Simulation summary

ZrGaSi2 (#139) by HSE06 hybrid DFT → theoretical band gap 0.0 eV
Ga5Al2As4Sb3 (#160) by HSE06 hybrid DFT → theoretical band gap 0.2 eV
Zn3PdAg (#15), external pressure of 5 GPa by GGA-PBEsol → theoretical band gap 0.0 eV
BaLaNO (#8) by r2SCAN+D3(BJ) → theoretical band gap 1.2 eV
Nb3W5 (#119) by DFT-LDA → theoretical band gap 0.0 eV
YInSc2Al2N6 (#8) by r2SCAN+D3(BJ) → theoretical band gap 1.5 eV
Cs2LiRhF6 (#164) by DSH → theoretical band gap 9.0 eV
YbHgSn (#186), +2% isotropic strain within the (0001) plane by HSE06 hybrid DFT → theoretical band gap 0.0 eV
rock-salt ScS (Fm-3m), -1.5% uniaxial strain along [001] by r2SCAN meta-GGA → theoretical band gap 0.0 eV; vs experimental value: unstrained ScS (Fm-3m): band gap = 0 eV (metallic, no gap)
K2CdSiTe4 (#121) by HLE17 → theoretical band gap 1.6 eV
La2Y3Ta2O12 (#12) by HISS+SOC (remark: doubtful: a missing or small moment may come from starting with too little spin, or none) → theoretical band gap 0.0 eV
HfSnS2Te2 (P3m1), +3% uniaxial strain along [11-20], other dimensions held by HISS → theoretical band gap 0.0 eV